Calculated properties

Formula	Symmetry	Case	Theory	Result	experiment
FeSi-type RuSi	P213, #198	-	PBE	Poisson's ratio (Hill) 0.291; aggregate compressional wave velocity VP 6.506 km/s; aggregate shear-wave velocity VS 3.529 km/s; Debye temperature from elastic constants 495.2 K	-
Cs3Cd2CoF9	Amm2, #38	-	PBE+U	volume 18.0 Å³/atom	-
wurtzite SiC	-	biaxially strained by +1% in the (0001) plane	Tersoff (force field)	strain energy per atom 3.758 meV atom⁻¹; half-trace of the in-plane stress tensor (compression negative) 5.705 GPa	-
SrCo2Ge2	I4/mmm	-	PBEsol	volume 16.9 Å³/atom	-
Sn2SSe	Pmm2	+2% biaxial strain in the (001) plane	r2SCAN+SOC	volume 26.9 Å³/atom	-
Si2CGe	P3m1, #156	-	LAK	near-Fermi-level density of states (DOS, window half-width ≈ 0.2 eV) 0.139 states/eV per atom	-
ordered KCl0.6Br0.4	R-3m, #166	-	PBEsol	volume 32.3 Å³/atom	-
LaZrNO2	I212121, #24	-	r2SCAN	ρ 6.471 g cm⁻³; average nearest-neighbor distance 2.188 Å; lattice parameter a 5.882 Å; b 5.891 Å; c-axis lattice parameter 8.179 Å; avg. NN distance at the Zr site (6 neighbors) 2.144 Å	-
LaMn4Co3O12	Im-3, #204	-	PBE+U	net magnetization 1.10 μB per atom	-
ordered Zr0.5Ti0.5O2	I-4m2, #119	-	PBEsol	calculated Eg 2.25 eV	Zr0.5Ti0.5O2 (alloy, Pbcn): band gap 3.65 eV (diffuse reflectance at room temperature)
ScGaN2	P3m1	-	PBE	elastic stiffness c33 196.9 GPa; elastic stiffness c44 52.58 GPa; Poisson's ratio (Hill) 0.323; aggregate compressional wave velocity VP 7.066 km/s; aggregate shear-wave velocity VS 3.613 km/s; Debye temperature from elastic constants 509.5 K	-
ordered Mg0.5Cd0.5Ga2O4	F-43m, #216	-	GFN1-xTB (tight binding)	compression modulus 92 GPa	-